formula & space group & case & theory & remark & result & experimental value \\
\hline
MoReSe$_{4}$ & - & 2D sheet & PBEsol+SOC & - & work function 4.4 eV & - \\
wurtzite indium(III) arsenide & #186 & (0001) in-plane biaxial strain of -4.5% & revPBE & - & wavenumber of the lowest-lying optical phonon at the Brillouin zone centre (negative if imaginary) 37.88 cm⁻¹ & - \\
ordered Ba$_{0.5}$Ca$_{0.5}$TiO$_{3}$ & #123 & - & LDA & - & atomic volume 12 Å³/atom & - \\
ordered GaP$_{0.5}$As$_{0.5}$ & #6 & - & PBE & - & CBM effective mass 0.05 mₑ & - \\
YNbO$_{4}$ (yttrium niobate) & #115 & - & optB88-vdW & - & directionally averaged hole effective mass (harmonic mean) 1.403 mₑ & - \\
ordered W$_{0.75}$Mo$_{0.25}$S$_{2}$ & #25 & (010) in-plane biaxial strain of -1% & GFN1-xTB (tight binding) & - & directionally averaged hole effective mass (harmonic mean) 0.782 mₑ; strain energy per atom 2.447 meV atom⁻¹; avg. in-plane stress (+ = tension) -2.334 GPa & - \\
PdTe$_{2}$ (palladium ditelluride) & #205 & - & rVV10 & - & wavenumber of the lowest-lying optical phonon at the Brillouin zone centre (negative if imaginary) 56.20 cm⁻¹ & - \\
ThCr2Si2-type LuIr$_{2}$Si$_{2}$ & - & - & PBEsol & - & atomic volume 16 Å³/atom & - \\
SrCd$_{2}$Sb$_{2}$ & #164 & (10$\bar{1}$0) in-plane biaxial strain of +0.75% & PBE & - & length of lattice vector c 7.954 Å; ρ 5.817 g/cc; average nearest-neighbor distance 3.015 Å; shortest Sb nearest-neighbour distance 2.916 Å; distance from antimony to the furthest atom in its first coordination sphere 3.419 Å; (10$\bar{1}$0) out-of-plane strain -0.494 % & unstrained SrCd2Sb2 (P-3m1): a = 4.709, c = 7.822 Å (diffraction) \\
ordered Ga$_{1.5}$Al$_{0.5}$NP & #8 & -2.4% [010] uniaxial strain, lateral dimensions fixed & PET-OMat-S (machine-learned potential) & - & strain energy per atom 6.042 meV atom⁻¹; uniaxial normal stress (compression negative) -5.135 GPa & - \\
Fe$_{2}$CoNiB$_{4}$ & #6 & (100) in-plane biaxial strain of -0.5% & MACE-MPA-0 (machine-learned potential) & - & strain energy per atom 0.527 meV atom⁻¹; avg. in-plane stress (+ = tension) -2.206 GPa & - \\
Na4HgSb2 & R-3m & - & PET-OMat-S (machine-learned potential) & without LO-TO splitting & ω$_{max}$(Γ) 179 cm⁻¹ & - \\
Rh$_{3}$Si$_{2}$Se$_{2}$ & #166 & - & SevenNet-l3i5 (machine-learned potential) & - & B$_{0}$ 119 GPa & - \\
alpha-silicon nitride & - & (0001) in-plane biaxial strain of -1% & PBE & - & (0001) out-of-plane strain 0.564 % & - \\
AgInBr4 & P3m1 & - & LDA & - & atomic volume 25 Å³/atom & - \\
TlMnF$_{3}$ (thallium manganese fluoride) & #221 & +2.25% [001] uniaxial strain, lateral dimensions fixed & LDA & - & directionally averaged hole effective mass (harmonic mean) 3.132 mₑ; largest local spin magnetic moment μ$_{spin}$ 4.774 Bohr magnetons & unstrained TlMnF3 (Pm-3m): ordered moment 4.9 μB (for Mn, neutron powder diffraction) \\
ordered Mg$_{0.2}$Zn$_{0.8}$O & #44 & under uniaxial strain of +2.4% in the [010] direction & r²SCAN & - & atomic volume 12 Å³/atom & - \\
SnO (stannous oxide) & #36 & under 1 GPa & PBE+D3(BJ) & - & calculated minimum vertical band gap 1.474 eV & SnO (P4/nmm) at ambient pressure: smallest direct gap 2.5 eV \\
C15 Laves phase BaPd2 & Fd-3m & - & PBEsol & - & wavenumber of the lowest-lying optical phonon at the Brillouin zone centre (negative if imaginary) 86.85 cm⁻¹ & - \\
wurtzite GaAs & P63mc & - & LDA & - & longitudinal sound velocity v$_{l}$ (polycrystalline) 4.977 km/s; transverse acoustic velocity v$_{T}$ in polycrystalline form 2.883 km/s; θ$_{D}$^el 339.6 K & GaAs (F-43m): longitudinal speed of sound 5.2 km/s (293 K), transverse speed of sound 3.35 km/s (300 K); GaAs (zinc blende, F-43m): Debye temperature 348 K (from elastic constants) \\
Bi$_{2}$In$_{2}$As$_{3}$Br$_{3}$ & - & 2D sheet & LDA & doubtful & ionization energy 5.6 eV & - \\
Ni4TiSiO8 & F-43m & - & mBJ & - & net magnetization 0.6 μB/atom & - \\
sphalerite (zinc sulphide) & - & (001) in-plane biaxial strain of -0.5% & HSE06@PBE & - & calculated band gap E$_{g}$ 3.4 eV & unstrained ZnS (zincblende, F-43m): band gap 3.68 eV (300 K) \\
B$_{12}$PbSn & #123 & - & PET-MAD-S 1.6 (machine-learned potential) & - & B$_{0}$ 159 GPa & - \\